Compound & Symmetry & Case & Method & Remark & Result & lab value \\
\hline
CrSbO4 & Cmmm, orthorhombic & - & SCAN & - & maximum local spin moment 2.823 μB & - \\
MgPbSnSe3 & P3m1, trigonal & keeping the MgPbSnS3 lattice & PBEsol & - & elastic stiffness coefficient c33 120.7 GPa; elastic stiffness coefficient c44 64.91 GPa; VRH Poisson's ratio 0.332; polycrystalline longitudinal elastic wave velocity vl 4.364 km s⁻¹; transverse sound velocity vt of the polycrystalline aggregate 2.188 km s⁻¹; Debye temperature from elastic constants 259.3 K & - \\
W2NiAl3 & R-3m, rhombohedral & - & r2SCAN & - & theoretical density 10.32 g/cc; mean distance to the closest neighbouring atom 2.499 Å; unit-cell parameter a 4.992 Å; length of lattice vector c 11.35 Å; mean bond length between the Ni site and its 6 nearest neighbours 2.378 Å & - \\
InF3 & R-3c, rhombohedral & - & PBE0@PBE & - & theoretical smallest direct gap 7.209 eV & band gap 8.2 eV \\
ordered ScBiTe0.5Se0.5 & P4mm, tetragonal & biaxial ε∥ = -1%, (100) plane & r2SCAN & - & near-Fermi-level density of states (DOS, window half-width ≈ 0.2 eV) 0.140 states/eV per atom; strain energy Es 1.530 meV atom⁻¹; mean in-plane stress (negative in compression) -0.923 GPa & - \\
SrCrS2 & P4/nmm, tetragonal & keeping the BaCrS2 lattice & r2SCAN & - & net magnetization 1.00 μB per atom & - \\
rock-salt ZrN & Fm-3m & +2.25% shear strain between [001] and [110] & HSE06 & - & near-Fermi-level density of states (DOS, window half-width ≈ 0.2 eV) 0.274 states/eV per atom; average vF 12.11 10⁵ m/s & - \\
LuNi5 & P6/mmm, hexagonal & uniaxial strain ∥ [0001]: +3%, transverse dimensions constant & r2SCAN & - & theoretical electronic band gap 0.00 eV & - \\
ordered CuTlSi0.5Ge0.5Se4 & C2, monoclinic & - & HSE06 & - & theoretical smallest direct gap 1.195 eV & - \\
inverse Heusler Mn2CoAl & F-43m, cubic & shear strain of +1.8% between the [110] and [001] directions & TASK & - & net magnetization 2.00 μB per atom & unstrained Mn2CoAl (F-43m): saturation moment per atom 0.5 μB (polycrystal, 5 K, SQUID magnetometry) \\
SrAu3Ga & I4mm & - & MACE-MPA-0 (machine-learned potential) & - & enthalpy of formation -0.56 eV atom⁻¹ & - \\
ordered Hf0.25Zr0.25Ti1.5Mn & I4/mmm, tetragonal & P = 15 GPa & r2SCAN & - & relative volume variation -8.697 % & - \\
MgHfNbAg & P4mm & - & revTPSS & - & theoretical electronic band gap 0.00 eV & - \\
Sc3Zr3VBi2 & P-62m, hexagonal & - & HSE12 & - & near-Fermi-level density of states (DOS, window half-width ≈ 0.2 eV) 0.665 states/eV per atom & - \\
Ag3Cu2NiIn2 & R3m, rhombohedral & - & SevenNet-l3i5 (machine-learned potential) & - & enthalpy of formation 0.03 eV atom⁻¹ & - \\
Sc2TaNbO8 & Pnc2 & +2.4% biaxial strain in the (001) plane & PBEsol & doubtful: the result may have an error that comes from the set-up or the analysis & me* 1.12 mₑ & - \\
ordered Mg2TeI1.5Br0.5 & Cm, monoclinic & - & rVV10 & - & hole conductivity effective mass (directional harmonic mean) 0.497 mₑ; arithmetic mean of the Voigt and Reuss shear moduli 13.09 GPa; Hill-averaged Young's modulus 33.31 GPa; VRH Poisson's ratio 0.272 & - \\
Zr2Ag2Mg3Sn & Fmmm, orthorhombic & - & SevenNet-0 (machine-learned potential) & - & volume 20.7 Å³ per atom & - \\
Ti2InAl & P4/mmm & -0.8% biaxial strain in the (100) plane & LDA & - & volume 16.4 Å³ per atom & - \\
HfNi2Al5 & I4/mmm, tetragonal & biaxial ε∥ = -3%, (001) plane & r2SCAN & - & volume 13.7 Å³ per atom & - \\
beta-InSe & - & initialized in the P63/mmc phase & HSE06+D3(BJ) & doubtful: it includes the strain energy of another functional's geometry & enthalpy of formation -0.59 eV atom⁻¹ & InSe (phase not stated): formation enthalpy -120 kJ/mol \\
Sr2CoB2O6 & C2/m & - & HSE06 & - & maximum local spin moment 2.744 μB & - \\
PdCuGa2 & P4/mmm, tetragonal & - & PBEsol & without LO-TO splitting & maximum zone-center phonon frequency (no LO-TO splitting) 211 1/cm & - \\
C6H4F4Br2P2 & P-1, triclinic & P = 3 GPa & RS-DDH & - & theoretical electronic band gap 4.23 eV & - \\